Simulation summary

| formula | symmetry | system | method | remark | result | lab value |
|---|---|---|---|---|---|---|
| CuAuTe2 | R-3m | - | PET-OMat-S (machine-learned potential) | without LO-TO splitting | top zone-centre optical mode 126 cm-1 | - |
| pre-perovskite PbTiO3 | I4/m | +1% uniaxial strain along [110] | optB88-vdW | - | electron effective mass m* 1.07 m0 | - |
| GaSbSeTe2 | - | two-dimensional crystal | HSE06@PBE | doubtful | electron affinity (EA) 4.42 eV | - |
| tetragonal ordered In0.5Ga0.5Se | P4/mmm | - | DFT (PBE) | - | density of electronic states g(E) within roughly 0.2 eV on either side of the Fermi level 0.387 states/eV per atom | - |
| YScHf2O7 | C2 | - | MACE-MPA-0+D3(BJ) (machine-learned potential) | - | heat of formation -3.66 eV per atom | - |
| tetragonal SnPbS2 | P4/mmm | sheared by +3% between the [110] and [001] axes | MACE-MPA-0 (machine-learned potential) | - | ΔE vs. the undeformed cell 1.006 meV atom⁻¹; τ_shear 0.411 GPa | - |
| zincblende GaSb | F-43m | (111) plane strained biaxially by -3% | CHGNet 0.3.0+D3(BJ) (machine-learned potential) | without LO-TO splitting | top zone-centre optical mode 137 cm-1 | unstrained GaSb (zinc blende, F-43m): highest zone-centre phonon = 225.6 cm⁻¹ (Raman scattering) |
| monoclinic ZrTi5N6 | C2/m | +2.4% [100] uniaxial strain | GFN1-xTB (tight binding) | - | average volume per atom 9.4 Å^3/atom | - |
| orthorhombic ordered Hf0.5Ti0.5Si | Pmn21 | ε = +2% along [100], all other strain components zero | WC | - | density of electronic states g(E) within roughly 0.2 eV on either side of the Fermi level 0.268 states/eV per atom | - |
| GaS | - | two-dimensional crystal | PBEsol+D3(BJ) | - | lowest q = 0 optical phonon frequency ν_opt (minus sign if imaginary) 71.23 cm-1 | - |
| tetragonal NaBiS2 | I41/amd | (001) plane strained biaxially by +3% | PET-OMat-S (machine-learned potential) | - | ΔE vs. the undeformed cell 17.03 meV atom⁻¹; mean biaxial stress (tension positive) 3.497 GPa | - |
| monoclinic Zn6TeS2Se3 | C2 | - | PET-OMAD-S (machine-learned potential) | - | average volume per atom 22.1 Å^3/atom | - |
| tetragonal Ni6PbSb | P4/mmm | - | r2SCAN meta-GGA | - | density of electronic states g(E) within roughly 0.2 eV on either side of the Fermi level 0.553 states/eV per atom | - |
| rhombohedral Li4Zn2PbSn | R-3m | - | DFT (PBE) | - | computed band gap 0.00 eV | - |
| PtNiSi2 | Pmc21 | -0.75% biaxial strain in the (001) plane | DFT (PBE) | - | lattice constant a 3.449 Å; lattice parameter b 5.817 Å; lattice parameter c 5.443 Å; ρ_calc 9.427 g/cm³; avg. NN distance rNN 2.330 Å; min. Si–1NN distance 2.308 Å | - |
| hexagonal Al5C3P | P63mc | - | PET-MAD-S 1.6 (machine-learned potential) | - | lowest q = 0 optical phonon frequency ν_opt (minus sign if imaginary) 54.76 cm-1 | - |
| rhombohedral GaAl6As6Bi | R3m | - | optB88-vdW | - | computed band gap 0.00 eV | - |
| Ni3Fe | Pmmn | +3% shear strain between [100] and [001] | PW91 | - | net magnetization 1.13 Bohr magnetons per atom | unstrained Ni3Fe (Cu3Au type, Pm-3m): saturation moment per atom = 1.2 μB (ordered, approximate) |
| galena (PbS) | Fm-3m | - | DFT (PBEsol) | - | average volume per atom 25.7 Å^3/atom | volume = 25.86 Å³/atom (120 K, diffraction) |
| orthorhombic CoNi2Cu | Cmmm | - | rSCAN | - | density of electronic states g(E) within roughly 0.2 eV on either side of the Fermi level 0.799 states/eV per atom; mean Fermi speed 3.426 10⁵ m/s; near-EF spin polarization -62.66 %; highest spin magnetic moment among all atomic sites 1.936 μB | - |
| orthorhombic ordered Cd0.5Zn0.5SnO2 | Imm2 | 6 GPa | rev-vdW-DF2 | - | computed smallest direct gap 1.038 eV | - |
| epsilon-InSe | P-6m2 | - | PET-OMat-S+D3(BJ) (machine-learned potential) | without LO-TO splitting | top zone-centre optical mode 221 cm-1 | highest zone-centre phonon = 226 cm⁻¹ (Raman scattering) |
| GaTe | - | two-dimensional crystal | r2SCAN+D3(BJ) | - | ionization potential 5.53 eV | - |
| MnAg3 | Pmm2 | - | PET-OMat-S (machine-learned potential) | - | lowest q = 0 optical phonon frequency ν_opt (minus sign if imaginary) 73.02 cm-1 | - |
| rutile CrO2 | P42/mnm | +0.5% uniaxial strain along [001] | PBEsol+U | - | density of electronic states g(E) within roughly 0.2 eV on either side of the Fermi level 0.131 states/eV per atom; near-EF spin polarization 100 %; highest spin magnetic moment among all atomic sites 2.340 μB | - |
| eta2-AlCu | C2/m | -1.2% biaxial strain in the (100) plane | EAM (force field) | - | average volume per atom 13.3 Å^3/atom | unstrained AlCu (C2/m): volume = 14.03 Å³/atom (diffraction) |
| filled skutterudite LaRu4P12 | - | +1% [001] uniaxial strain | DFT (PBEsol) | - | average volume per atom 15.3 Å^3/atom | - |
| tetragonal TiS2 | P42/nmc | 4 GPa | r2SCAN meta-GGA | - | computed smallest direct gap 0.340 eV | - |
| cubic ordered AlAs0.25P0.75 | P-43m | (111) plane strained biaxially by -0.75% | GW (G0W0 from PBE) | - | computed smallest direct gap 1.867 eV | - |
| rhombohedral Ta2Nb2WC5 | R-3m | - | PET-MAD-S 1.6 (machine-learned potential) | without LO-TO splitting | top zone-centre optical mode 627 cm-1 | - |
| Co2Ni11In9 | C2/m | - | DFT (PBE) | - | average volume per atom 14.9 Å^3/atom | - |
| FePt9 | P-6m2 | - | PET-OMat-S (machine-learned potential) | - | stiffness matrix element C44 26.02 GPa | - |